| Formula | Symmetry | System | Theory | Result | measured |
|---|---|---|---|---|---|
| BaAs2P | P-1, #2 | - | r2SCAN+rVV10 | bulk modulus 44 GPa | - |
| diphosphorus tetrabromide | P-1, #2 | - | r2SCAN+D4 | heat of formation -0.34 eV atom⁻¹ | - |
| ZrGeO4 | I41/a | - | r2SCAN | V/N 10.5 Å³ per atom | volume 10.41 Å³/atom (diffraction) |
| NaAgCdSe2 | P2/m, #10 | - | r2SCAN | net spin moment 0.00 Bohr magnetons per atom | - |
| ZnFeO(PO4) | Cc, #9 | - | r2SCAN+U | V/N 11.6 Å³ per atom | - |
| PdSe6I2 | P-1, #2 | (100) face | r2SCAN+rVV10 | surface energy per unit area 0.19 J/m2 | - |
| TiV3O9 | Cc, #9 | - | r2SCAN+U | theoretical density 2.85 g/cm^3; energy above the convex hull of competing phases 46 meV/atom | - |
| Ca4AsCl5 | C2/m | - | r2SCAN | net spin moment 0.00 Bohr magnetons per atom | - |